| Compound | Symmetry | Functional | Result | expt. |
|---|---|---|---|---|
| TaTe2Cl6 | P-1 | r2SCAN+rVV10 | calculated smallest direct gap 0.98 eV; calculated band-gap energy (incl. SOC) 1.02 eV | - |
| hexagonal lithium phosphide | - | GW (G₀W₀@r2SCAN) | calculated smallest direct gap 3.25 eV; Z(VBM) 0.76; Z(CBM) 0.79 | - |
| Rb2La2PaS6 | C2/m, monoclinic | HSE | calculated smallest direct gap 2.04 eV | - |
| K2WO3S | C2/m, monoclinic | HSE | calculated smallest direct gap 4.63 eV; calculated band-gap energy (incl. SOC) 4.58 eV; calculated minimum direct band gap with spin-orbit coupling 4.58 eV | - |
| RbCaInCl4 | I4mm, tetragonal | r2SCAN+rVV10 | calculated smallest direct gap 3.84 eV | - |
| Sr6MnO8 | Fm-3m | HSE | calculated smallest direct gap 3.35 eV | - |
| Cs2BaV2O7 | R-3m, rhombohedral | HSE | calculated smallest direct gap 5.17 eV; calculated band-gap energy (incl. SOC) 5.09 eV | - |
| Fr2RuBr6 | Fm-3m | HSE | calculated smallest direct gap 1.40 eV | - |
| Ag2HgCdF8 | F222, orthorhombic | HSE | calculated smallest direct gap 3.07 eV; calculated band-gap energy (incl. SOC) 2.75 eV | - |
| Ca4AsNTe | Cmcm, orthorhombic | HSE | calculated smallest direct gap 1.83 eV; calculated band-gap energy (incl. SOC) 1.41 eV; calculated minimum direct band gap with spin-orbit coupling 1.77 eV | - |
| AsP | P21/m, monoclinic | HSE | calculated smallest direct gap 1.11 eV; calculated band-gap energy (incl. SOC) 0.23 eV; calculated minimum direct band gap with spin-orbit coupling 1.10 eV | P0.5As0.5 (alloy, Cmce): band gap = 0.26 eV (absorption edge from polarised infrared reflection) |
| SnCl2·2H2O | P21/c, monoclinic | HSE | calculated smallest direct gap 4.87 eV; calculated band-gap energy (incl. SOC) 4.74 eV; calculated minimum direct band gap with spin-orbit coupling 4.83 eV | - |
| IrSBr | Pmmn, orthorhombic | HSE | calculated smallest direct gap 1.15 eV; calculated band-gap energy (incl. SOC) 1.22 eV; calculated minimum direct band gap with spin-orbit coupling 1.29 eV | - |
| C8H6O2 | P21/c, monoclinic | HSE | calculated smallest direct gap 3.96 eV; calculated band-gap energy (incl. SOC) 3.96 eV | - |
| Cu2MgS2 | P-3m1, trigonal | HSE | calculated smallest direct gap 2.25 eV; calculated band-gap energy (incl. SOC) 2.13 eV | - |
| lithium tetrabromoaluminate (LiAlBr4) | P-42c, tetragonal | HSE | calculated smallest direct gap 5.85 eV; calculated band-gap energy (incl. SOC) 5.58 eV | - |